DFT results

Task: estimate the r2SCAN+D3(BJ) result for C14H12N2O4 (P-1) (remark: doubtful).
Answer: directionally averaged hole effective mass (harmonic mean) 3.789 m₀

Q: What does rVV10 give for C<sub>10</sub>H<sub>8</sub>N<sub>6</sub> (P2<sub>1</sub>, monoclinic) (at 1.5 GPa)?
A: The atomic volume is 9.3 Å3/atom.
In the lab, C10H8N6 (P21) at ambient pressure shows a volume of 10.59 Å³/atom (172 K, diffraction).

Task: estimate the hybrid DFT (HSE06) result for orthopyroxene magnesium metagermanate (-2.25% equibiaxial strain in (001), other strain components zero) (remark: without LO-TO splitting).
Answer: top zone-centre optical mode 957 cm⁻¹
As measured, unstrained MgGeO3 (Pbca) has a highest zone-centre phonon of 903 cm⁻¹ (powder, micro-Raman spectroscopy).

Task: estimate the r2SCAN+D3(BJ)-ATM result for C<sub>6</sub>H<sub>6</sub>In<sub>2</sub>F<sub>2</sub>O<sub>4</sub> (P-1, triclinic) (at 1 GPa).
Answer: electron effective mass 0.93 m₀

Task: estimate the HSE06+D3(BJ) result for HfS<sub>2</sub>Te<sub>4</sub>Zr<sub>2</sub> (Cm, monoclinic) (-1.2% biaxial strain parallel to (001)).
Answer: calculated bandgap energy 0.00 eV

Q: What does DFT-PBEsol give for AlCuMoNi (P4mm, tetragonal) (-1% biaxial strain parallel to (100))?
A: The atomic volume is 12.5 Å3/atom.

Task: estimate the DFT-PBEsol result for Pb<sub>2</sub>SeSn<sub>2</sub>Te<sub>3</sub> (Cmmm, orthorhombic).
Answer: atomic volume 31.1 Å3/atom

Q: What does DFT (r2SCAN) give for HgSiSbAs (I212121)?
A: The atomic volume is 27.2 Å3/atom.

Task: estimate the hybrid DFT (HSE06) result for AsMn<sub>2</sub>Na<sub>3</sub>O<sub>6</sub> (C2/m, monoclinic).
Answer: mass density 4.370 g/cm^3, mean NN distance 2.035 Å, unit cell dimension a 5.373 Å, length of lattice vector b 9.275 Å, cell length c 5.644 Å and angle between the a and c axes of the conventional cell 109.1 deg

Q: What does SG4 give for Mg<sub>2</sub>PbSe<sub>4</sub>Sn (R3m, rhombohedral) (remark: doubtful: it includes the strain energy of another functional's geometry)?
A: The E<sub>form</sub> is -0.81 eV atom⁻¹.

Task: estimate the OFR2 result for Ag<sub>4</sub>CuIn<sub>5</sub> (P3m1, trigonal).
Answer: density of states N(E) averaged over approximately E<sub>F</sub> ± 0.2 eV 0.349 states/eV per atom

Q: What does optB86b-vdW give for Ir<sub>2</sub>PuSi<sub>2</sub> (P4/nmm, tetragonal) (remark: not the ground state)?
A: The magnetization M is 0.99 Bohr magnetons per atom.

Task: estimate the hybrid DFT (HSE06) result for CuAlW2O8 (P-3m1).
Answer: mass density 6.103 g/cm^3, mean NN distance 1.828 Å, unit cell dimension a 5.587 Å, cell length c 5.900 Å and avg. NN distance at the Cu site (20 neighbors) 3.024 Å

Q: What does DFT-PBEsol give for C<sub>4</sub>NbScZr<sub>2</sub> (Imma, orthorhombic)?
A: The density of states N(E) averaged over approximately E<sub>F</sub> ± 0.4 eV is 0.186 states/eV per atom, the maximum zone-centre vibrational frequency of the computational cell is 706.2 cm⁻¹ and the total energy with respect to the P2/m-ordered phase is 16.56 meV per atom.

Q: What does SevenNet-l3i5 (machine-learned potential) give for IrO<sub>6</sub>Sc<sub>3</sub> (R-3, rhombohedral) (+1% biaxial strain parallel to (0001))?
A: The atomic volume is 12.2 Å3/atom.

Q: What does MACE-MPA-0 (machine-learned potential) give for B2 plutonium antimonide?
A: The atomic volume is 26.9 Å3/atom.
In the lab, PuSb (Fm-3m) shows a volume of 30.15 Å³/atom (diffraction).

Task: estimate the mBJ result for MgNa<sub>4</sub>Se<sub>8</sub>Si<sub>2</sub>Zn (Amm2, orthorhombic) (remark: doubtful).
Answer: directionally averaged hole effective mass (harmonic mean) 1.281 m₀

Q: What does DFT (r2SCAN) give for ScAu2O4 (I41/a) (on the lattice of ScCu2O4)?
A: The density of states N(E) averaged over approximately E<sub>F</sub> ± 0.4 eV is 0.456 states/eV per atom.

Task: estimate the DFT (r2SCAN) result for CrHf<sub>2</sub>Pd (Fm-3m, cubic).
Answer: atomic volume 16.9 Å3/atom

Task: estimate the DFT-PBEsol result for AlHf<sub>5</sub>Zn<sub>4</sub> (P4/mmm, tetragonal).
Answer: bulk elastic modulus 125 GPa

Task: estimate the GW (G0W0@HSE06) result for Cd<sub>4</sub>Se<sub>7</sub>TeZn<sub>4</sub> (Pmm2, orthorhombic).
Answer: calculated bandgap energy 1.79 eV

Q: What does DFT (r2SCAN) give for O<sub>6</sub>RbSbV<sub>2</sub> (I-42m, tetragonal)?
A: The atomic volume is 11.4 Å3/atom.

Task: estimate the WC result for HgKRbSb (P6<sub>3</sub>mc, hexagonal).
Answer: density of states N(E) averaged over approximately E<sub>F</sub> ± 0.2 eV 0.490 states/eV per atom

Q: What does DFT-PBEsol give for BiPd<sub>2</sub>Te (P-6m2, hexagonal) (remark: without LO-TO splitting)?
A: The top zone-centre optical mode is 186 cm⁻¹.